Calculated properties

[B3LYP] ZnSc2S4 [Fd-3m]: net magnetization = 0.00 μ_B/atom
[r²SCAN] LuPdSn [P-62m]: net magnetization = 0.00 μ_B/atom
[r²SCAN] C2LaLiN4 [P2_1/m]: crystal density = 3.67 g/cm³, energy above the convex hull of competing phases = -4 meV per atom, E_coh per atom = 5.86 eV per atom
[r²SCAN] PaMn2P2 [Pnma]: calculated E_gap = 0.00 eV
[an optimally tuned hybrid with spin-orbit coupling] K2PtTe2 [Immm]: calculated E_gap = 1.74 eV
[r²SCAN] TlSe-type InSe2Tl: electronic dielectric permittivity εel (r2SCAN meta-GGA) = 8.10
[GGA-PBE] Pt3V [P6_3/mmc]: V/N = 15.0 Å³ per atom; vs experiment: Pt3V (Pm-3m): volume = 14.49 Å³/atom (diffraction)
[r²SCAN] NiAuSnBi [P3m1]: formation energy per atom = -0.08 eV per atom
[rev-vdW-DF2] NO3Cl [P21]: formation energy per atom = -0.19 eV per atom
[r²SCAN] LuIrBe [I41md]: formation energy per atom = -0.72 eV per atom
[r²SCAN] SmAu4Tl2 [I4/mmm]: V/N = 22.1 Å³ per atom
[r²SCAN] As3GeTa4 [Pmm2]: G = 97 GPa, Young's modulus (Y) = 247 GPa
[r²SCAN] HfIrLuZn [P4/nmm]: G = 49 GPa, Young's modulus (Y) = 130 GPa
[r2SCAN+rVV10] BaO8P2Sr2 [R-3m]: net magnetization = 0.00 μ_B/atom
[r2SCAN+rVV10] La4N2S3 [Pnnm]: calculated E_gap = 1.36 eV
[r²SCAN] O5Sc2Tc [C2/m]: formation energy per atom = -2.96 eV per atom